Calculated properties

PW91 run on AlInCu2O4 (P-3m1, No. 164) finished: mean atomic volume = 12.2 Å³ per atom
LDA run on GeSb2S4 (R3m, No. 160) (remark: doubtful: the gap is so narrow that the bands may be inverted) finished: conduction-band effective mass = 0.15 mₑ
vdW-DF-cx run on TaWS2Se2 (P3m1, No. 156) finished: average DOS within approximately ±0.2 eV of the Fermi level = 0.436 states/eV per atom
PBE+D3 run on MgHgSeTe (R3m, No. 160) finished: formation energy = -0.49 eV per atom
GGA-PBE run on aluminum tantalate (Cmmm, No. 65), +1% biaxial strain in the (100) plane finished: longest Al bond length in the first coordination shell = 2.006 Å, out-of-plane strain normal to (100) = -0.182 %
GGA-PBE run on Na2CuNbO4 (P-6m2) finished: mean atomic volume = 13.8 Å³ per atom
GGA-PBEsol run on Cu3SbTe4 (Pm-3m) finished: lowest q = 0 optical phonon frequency ν_opt (minus sign if imaginary) = 30.23 cm^-1
GGA-PBEsol run on NbTaNa2O6 (Pm, No. 6) (remark: doubtful) finished: directional harmonic mean hole mass ⟨1/mh*⟩⁻¹ = 1.630 mₑ
GGA-PBE run on Ag2SiO3 (Cmcm) (remark: doubtful: it includes the strain energy of another functional's geometry) finished: formation energy = -1.36 eV per atom
LDA run on rock-salt aluminum nitride (remark: without LO-TO splitting) finished: ω_max(Γ) = 476 cm^-1 [experimental value: AlN (F-43m): highest zone-centre phonon = 646 cm⁻¹ (film, infrared spectroscopic ellipsometry)]
GGA-PBEsol run on AlInYN3 (P21, No. 4) finished: shortest bond length from N to its first coordination sphere = 1.886 Å, longest N bond length in the first coordination shell = 1.922 Å
MACE-MPA-0+D3(BJ) (machine-learned potential) run on Al3Ga2P2As3 (R3m, No. 160), +2% uniaxial strain along [1-100] finished: mean atomic volume = 21.9 Å³ per atom
GGA-PBEsol run on NiO (Fm-3m) (remark: not the ground state) finished: Poisson's ratio (Hill) = 0.363, polycrystalline P-wave velocity = 5.905 km s⁻¹, transverse sound velocity vt of the polycrystalline aggregate = 2.740 km s⁻¹, θD^el = 447.0 K [experimental value: Poisson's ratio = 0.28 (single crystal, 298 K), longitudinal speed of sound = 6.58 km/s (298 K), transverse speed of sound = 3.65 km/s (298 K), Debye temperature = 595 K (single crystal, calorimetric, low-temperature specific heat)]
LDA run on CoIr (R-3m, No. 166), +3.6% uniaxial strain along [11-20] finished: length of lattice vector c = 12.24 Å, mass density = 16.88 g cm⁻³, mean NN distance = 2.544 Å, shortest bond length from Ir to its first coordination sphere = 2.544 Å, longest Ir bond length in the first coordination shell = 2.706 Å, average strain perpendicular to the loading direction = -0.858 %
GGA-PBEsol run on CuZr (Cm), +2% biaxial strain in the (010) plane finished: average DOS within approximately ±0.2 eV of the Fermi level = 1.037 states/eV per atom, total energy per atom referenced to zero strain = 6.752 meV/atom, mean biaxial stress (tension positive) = 3.100 GPa
r²SCAN run on SnGe4Te5 (Cm, No. 8), +2.4% biaxial strain in the (001) plane finished: cell parameter a = 7.530 Å, b = 21.77 Å, length of lattice vector c = 4.380 Å, mass density = 5.863 g cm⁻³, mean NN distance = 2.860 Å, shortest bond length from Te to its first coordination sphere = 2.823 Å
MEAM (force field) run on Co6Pd (C2/m) finished: mean atomic volume = 11.8 Å³ per atom
r²SCAN run on niccolite (nickel arsenide) finished: average DOS within approximately ±0.2 eV of the Fermi level = 0.474 states/eV per atom, average Fermi velocity = 6.586 10⁵ m/s
WC run on L10 PdZn (P4/mmm, No. 123), on the lattice of FePd finished: average DOS within approximately ±0.2 eV of the Fermi level = 0.268 states/eV per atom, average Fermi velocity = 10.43 10⁵ m/s
LDA run on ReWTaAsP2 (Cm, No. 8) finished: formation energy = -0.41 eV per atom
GGA-PBE run on Ti2CN (P4/mmm, No. 123), -0.8% uniaxial strain along [100] (remark: without LO-TO splitting) finished: ω_max(Γ) = 592 cm^-1
GGA-PBEsol run on D022 niobium trialuminide, +1.5% shear strain between [110] and [001] finished: lowest q = 0 optical phonon frequency ν_opt (minus sign if imaginary) = 173.9 cm^-1
GGA-PBEsol run on WMoS4, sheet, +2% biaxial strain in its plane finished: lowest q = 0 optical phonon frequency ν_opt (minus sign if imaginary) = 138.3 cm^-1
PBE0@PBE run on Ga4PAs3 (Amm2, No. 38), +3% biaxial strain in the (001) plane finished: calculated min. direct gap = 1.735 eV [experimental value: Ga4PAs3 (alloy, F-43m): band gap = 1.72 eV (film, photoluminescence)]
PBE+U run on MoLa2N2O2 (P-6m2, No. 187), at 2.5 GPa finished: average DOS within approximately ±0.2 eV of the Fermi level = 0.229 states/eV per atom, largest single-site spin moment (m_max) = 0.582 μB
GGA-PBEsol run on TiHfSrBaO6 (Pmmm, No. 47) finished: directional harmonic mean hole mass ⟨1/mh*⟩⁻¹ = 1.182 mₑ
GGA-PBEsol run on Hf2TiO6 (I4/mmm), at 8 GPa finished: cell parameter a = 3.467 Å, length of lattice vector c = 14.71 Å, mass density = 9.410 g cm⁻³, mean NN distance = 2.114 Å, shortest bond length from Ti to its first coordination sphere = 2.095 Å, longest Ti bond length in the first coordination shell = 2.095 Å
GGA-PBEsol run on Ti2PbBaO6 (I4mm, No. 107), +1% biaxial strain in the (110) plane (remark: doubtful: it relaxed to a cell whose proportions differ from the given one's by over 8%) finished: mean atomic volume = 13.0 Å³ per atom
PBE0@PBE run on GaInO3 (P63/mmc, No. 194), +1.6% biaxial strain in the (0001) plane, other dimensions held finished: calculated min. direct gap = 3.475 eV [experimental value: unstrained GaInO3 (β-Ga2O3 type, C2/m): band gap = 3.3 eV (approximate)]
GGA-PBE run on RhCo (P-6m2) finished: mean atomic volume = 12.8 Å³ per atom
r²SCAN run on Ti2SiGe (Pmmm) finished: average DOS within approximately ±0.2 eV of the Fermi level = 0.534 states/eV per atom
GGA-PBEsol run on ZrHf3O8 (Amm2, No. 38), +2% uniaxial strain along [001] (remark: without LO-TO splitting) finished: ω_max(Γ) = 687 cm^-1